Within DFT-PBE, HfZrN2 (P-6m2) (remark: doubtful: it includes the strain energy of another functional's geometry) is found to have a formation enthalpy of -1.70 eV/atom.
Within DFT (r2SCAN), PaPt3 (P63/mmc) is found to have a formation enthalpy of -1.09 eV/atom.
orthorhombic MgGeN2 (Pna21) was studied in PW91 (remark: doubtful: it includes the strain energy of another functional's geometry), where its formation enthalpy equals -0.69 eV/atom.
Within DFT (r2SCAN), HfSiO4 (#216) (remark: doubtful: it includes the strain energy of another functional's geometry) is found to have a formation enthalpy of -3.30 eV/atom. Measurements on HfSiO4 (I41/amd) find a formation enthalpy of -2050 kJ/mol (powder, 298 K, drop solution calorimetry).